First-principles data

| compound | symmetry | case | functional | average volume per atom [Å^3/atom] | experimental value |
|---|---|---|---|---|---|
| beryllium silicon nitride | Pmn2₁ | - | DFT-PBEsol | 8.5 | BeSiN2 (Pna21): volume 8.36 Å³/atom (diffraction) |
| Hg₂InY₂ | P4/mbm | (100) in-plane biaxial strain of -4.5% | PET-MAD-S 1.6 (machine-learned potential) | 25.0 | - |
| MgN₂Ti | R-3m | - | DFT-HSE06 | 9.7 | - |
| Ni₃Rh₂ | Immm | (001) in-plane biaxial strain of -0.75% | DFT-PBEsol | 11.6 | - |